In experiments on Fe2P (P-62m), the ordered moment is 0.92 μB (single crystal, for Fe, 77 K, polarized neutron diffraction at liquid-nitrogen temperature) and the saturation moment per atom is 0.98 μB (hexagonal). Fe2P (P-62m) was studied in r2SCAN meta-GGA, where its largest atomic moment equals 2.46 μB, its magnetisation equals 1.11 T and its size of the spin polarisation at Fermi level equals 63 %.
KTaN2 (P63/mmc) was studied in r²SCAN+rVV10, where its net moment equals 0.00 μB/atom.
Within r²SCAN+U, KNiBO3 (P213) is found to have a largest atomic moment of 1.69 μB, a magnetisation of 0.00 T and a lead of parallel spins over the best other order of -65 meV per magnetic atom.
LiDyS2 (R-3m) was studied in GGA-PBEsol, where its density equals 4.95 g/cm³.